[BEEF-vdW] MgZn2O3 (space group P3m1), +2% biaxial strain in the (0001) plane: volume = 12.8 Å³/atom
[r2SCAN] Au2Mn (space group Immm): volume = 16.7 Å³/atom
[PET-OMAD-S (machine-learned potential)] YNbO4 (space group P2/c), at 7.5 GPa: volume = 11.5 Å³/atom; vs lab value: YNbO4 (C2/c) at ambient pressure: volume = 12.36 Å³/atom (diffraction)
[r2SCAN] WHfGe2Si2 (space group P4mm): volume = 15.4 Å³/atom
[PBEsol] Cs2SeI4 (space group I4/mmm), +1.5% biaxial strain parallel to (001): volume = 50.3 Å³/atom
[r2SCAN] SrCaO4 (space group P2/c): volume = 13.8 Å³/atom
[HSE06+D3(BJ)] Pt2TiS3Se3 (space group P3m1): volume = 18.8 Å³/atom
[r2SCAN] Zn2Ni3Cr (space group P4/mmm): volume = 11.3 Å³/atom
[LDA] InSc2N3 (space group P2/m): volume = 11.3 Å³/atom
[r2SCAN] strontium orthogermanate (space group I4/mmm), -1% biaxial strain parallel to (001): volume = 12.8 Å³/atom
[PBEsol] Ba2AuAs (space group Fm-3m): volume = 30.1 Å³/atom
[mBEEF] Sn2HfSc3C2 (space group P3m1): volume = 17.9 Å³/atom
[r2SCAN] Pd2NiNa2 (space group C2/m) (remark: doubtful): volume = 19.5 Å³/atom
[PET-OMat-S (machine-learned potential)] In2NiAgAu2 (space group C2), +1% biaxial strain parallel to (010): volume = 19.0 Å³/atom
[MACE-MPA-0 (machine-learned potential)] AgY2Cd (space group P4/mmm), -2.4% biaxial strain parallel to (001): volume = 24.9 Å³/atom
[PBEsol] GaYN2 (space group P-4m2), uniaxial strain ∥ [100]: +0.5%: volume = 14.5 Å³/atom